With DFT-PBEsol, we obtain for FeCoPd intermetallic in I4mm a magnetic moment of 1.6 μB/atom.
With optB86b-vdW, we obtain for strontium zirconium tin oxide (Sr2ZrSnO6) in C2/m a directional harmonic mean hole mass ⟨1/m_h*⟩⁻¹ of 2.148 m_0.
Calculations on hafnium titanium carbide (Hf7TiC5) in Cm with SevenNet-l3i5 (machine-learned potential) yield a volume per atom of 15 A^3/atom.
Calculations on the fluorite-type PtAl2 (110) surface in Fm-3m (12.5 Å film) with DFT-PBEsol yield a surface energy per unit area of 1.5 J m-2.
With DFT-PBE, we obtain for neutral antisite Sb on the Al sublattice (SbAl) (site 2 of 2) in ordered Ga0.2Al0.8Sb in Cm (50-atom cell, from the pure elements) (remark: doubtful: it includes the strain energy of another functional's geometry) a defect formation enthalpy ΔH_f of 1.8 eV.
Calculations on Ba2CaNBi in P4/mmm with DFT (LDA) yield a highest Γ-point phonon frequency of the simulation cell of 186.9 1/cm.
Calculations on the (110) face of MnZn intermetallic in Pm-3m (12.5 Å film) with DFT-PBE yield a mean density of states in a window of roughly ±0.2 eV centred on E_F of 0.739 states/eV per atom, a spin polarization near the Fermi level of -53.56 % and a highest spin magnetic moment among all atomic sites of 3.324 μ_B.
With DFT-PBEsol, we obtain for a (111) surface slab of Cd (about 13 Å thick, with Sb for the outermost Cd) (remark: doubtful) a mean density of states in a window of roughly ±0.2 eV centred on E_F of 0.453 states/eV per atom.
Calculations on the (11-20) surface of Al2PAs in R3m (15.8 Å film) with vdW-DF-cx yield an electron affinity χ of 4.3 eV.
With hybrid DFT (HSE06), we obtain for the (010) surface of CuGaSSe in Cc (11.5 Å film) a calculated lowest direct bandgap of 2.288 eV. In experiments on bulk CuGaSSe (I-42d), the band gap is 2.08 eV (experimental value quoted from Samanta).
Calculations on Hf substituting for W in WMoGe2Si2 in Amm2 (16.7% Hf) with DFT-PBE yield an a of 4.660 Å, a cell parameter along the b axis of 4.666 Å, a lattice constant c of 8.121 Å, a ⟨d_NN⟩ (dopant site, 10-fold coordination) of 2.731 Å and a relative change in volume per atom of 1.438 %.
Calculations on the (100) face of zirconium sulfide (ZrS2) in Pca21 (9.6 Å film) with DFT (r2SCAN) yield a calculated lowest direct bandgap of 1.679 eV.